Simulation summary

Ru2TiSi (Fm-3m) was studied in DFT-HSE06, where its computed bandgap equals 0.72 eV. Experimentally, Ru2TiSi (Fm-3m) has a band gap of 0.24 eV (polycrystal). BaLuGaO2S2 (Pnma) was studied in an estimate of Ce³⁺'s light (r²SCAN+U ΔSCF and a learned potential's force constants, scaled to measurement), where its estimated photon energy of 5d → 4f emission from trivalent cerium equals 2.20 eV. titanium gold carbide (Ti₂Au₃C) (P3̄m1, no. 164) was studied in DFT-r2SCAN, where its magnetic moment equals 0.00 μB per atom. Ba3(O2)4 (I4/mmm) was studied in DFT-r2SCAN, where its shear elastic modulus equals 22 GPa and its tensile modulus equals 58 GPa. The (10-1) surface of Ba3GeI2 (C2/m) was studied in DFT-r2SCAN, where its surface formation energy equals 0.29 J/m². CoFeTaTiAs₂ (Pmn2₁, no. 31) was studied in DFT-PBEsol, where its shear elastic modulus equals 101 GPa and its tensile modulus equals 260 GPa. Al₃CuPN₅ (P2₁, no. 4) was studied in DFT-r2SCAN, where its computed bandgap equals 2.14 eV. a (112)-oriented Ti₂BN surface (I4₁/amd, no. 141) was studied in DFT-r2SCAN, where its workfunction equals 3.58 eV. Within r²SCANh, Ca4CuAsS3 (P63/mmc) is found to have a computed bandgap of 0.81 eV. The (0001) surface plane of copper tantalum oxide (Cu₃Ta₇O₁₉) (P6₃/m, no. 176) was studied in DFT-PBEsol, where its surface formation energy equals 1.41 J/m². Within DFT-r2SCAN, the (001) surface plane of silver tantalum oxide (AgTaO₃) (C2/m, no. 12) is found to have an ionization potential (IP) of 5.85 eV. a (011)-oriented Ni₄GeSi₃ surface (Pm, no. 6) (slab: large) was studied in BEEF-vdW, on RPBE's structures, where its Cl adsorption energy (BEEF-vdW) equals -1.46 eV, its ΔE_OH* (BEEF-vdW) equals -1.30 eV and its difference in adsorption energies (Cl minus OH) at the BEEF-vdW level equals -0.16 eV. Within DFT-HSE06, ZrZnK₂SeS₃ (Cm, no. 8) is found to have a computed smallest direct gap of 1.79 eV and a computed electronic band gap Eg with SOC included of 1.77 eV. Within r²SCANh, La3Cu3Bi4 (I-43d) is found to have a cell volume per atom of 25.6 Å³/atom. Within DFT-r2SCAN, a (301)-oriented intermetallic Pt₅Au₄ surface (I4/mmm, no. 139) is found to have an energy of hydrogen adsorption with the regularized-restored SCAN (r²SCAN) functional of -0.58 eV, an energy of sulfur adsorption with the regularized-restored SCAN (r²SCAN) functional of -2.00 eV and a r2SCAN adsorption energy of H relative to that of S of 1.42 eV. calcium lanthanum iron arsenide (Ca₃LaFe₈As₈) (C2/m, no. 12) was studied in DFT-r2SCAN, where its E_form equals -0.61 eV/atom. Within r²SCAN+DMFT at 600 K with a fixed double counting, Fe2Ni3Al (Cmcm) (double counting: fixed, kelvin: 600) is found to have a share of the density of states projected onto magnetic ions at the poorer gap edge in dynamical mean-field theory (0 if there is no gap or a wide band sets it) of 0.00 %. Within r²SCAN+rVV10, half-Heusler SnPdHf (F4̄3m, no. 216) is found to have a cell volume per atom of 20.9 Å³/atom. In the lab, it shows a volume of 20.83 Å³/atom (diffraction). Within DFT-HSE06, palladium chloride (PdCl₂) (Pnnm, no. 58) is found to have a cell volume per atom of 31.8 Å³/atom. Within DFT-r2SCAN, MgCrO4 (Pnma) is found to have a magnetic moment of 0.00 μB per atom. nickel gallium germanide (NiGaGe) (R3̄m, no. 166) was studied in DFT-r2SCAN, where its crystallographic density Dx equals 7.47 g/cm³, its energy relative to competing phases equals 37 meV per atom, its cohesive energy (E_coh) equals 4.05 eV/atom and its Fermi-level density of states equals 0.32 per eV per atom. The (001) surface of Ba6Al2Te3O18 (Immm) was studied in DFT-r2SCAN, where its surface formation energy equals 0.88 J/m². zinc indium oxide (Zn₁₅In₂O₁₈) (Amm2, no. 38) was studied in DFT-HSE06, where its computed bandgap equals 1.94 eV. The (01-12) surface of NaCaAlTeO6 (R3) was studied in DFT-r2SCAN (remark: may be polar), where its surface formation energy equals 1.51 J/m². NaSiSe₂ (C2/m, no. 12) was studied in the study of doping limits (r²SCAN, against HSE06's band edges), where its p-type Fermi-level pinning energy above the valence-band maximum equals 0.56 eV, its n-type Fermi-level pinning position below the conduction band edge equals 0.69 eV and its min(n-type doping limit below CBM, p-type doping limit above VBM) equals 0.56 eV. lithium magnesium telluride (Li₆MgTe₄) (Cmcm, no. 63) was studied in DFT-r2SCAN, where its E_form equals -1.15 eV/atom. The (105) surface plane of titanium niobium boride (Ti₂NbB₄) (Imm2, no. 44) was studied in DFT-r2SCAN, where its surface formation energy equals 3.28 J/m². Within DFT-HSE06, potassium platinum phosphide (K₂PtP₂) (Cmcm, no. 63) is found to have a computed bandgap of 0.00 eV. zinc beryllium sulfide (ZnBeS₂) (Pmn2₁, no. 31) was studied in DFT-r2SCAN, where its magnetic moment equals 0.00 μB per atom. Within DFT-r2SCAN, intermetallic PtZn₃ (Pmmn, no. 59) is found to have a magnetic moment of 0.00 μB per atom. ScMoSi62 (R3m) was studied in DFT-r2SCAN, where its highest magnetic moment on any atom equals 1.94 μB, its saturation magnetization equals 0.00 T and its energy of the lowest non-ferromagnetic order relative to the ferromagnetic state equals -3 meV per magnetic atom. magnesium zinc oxide (Mg₃ZnO₄) (I4/mmm, no. 139) was studied in r²SCAN+rVV10, where its crystallographic density Dx equals 4.50 g/cm³, its energy relative to competing phases equals 16 meV per atom and its cohesive energy (E_coh) equals 4.99 eV/atom.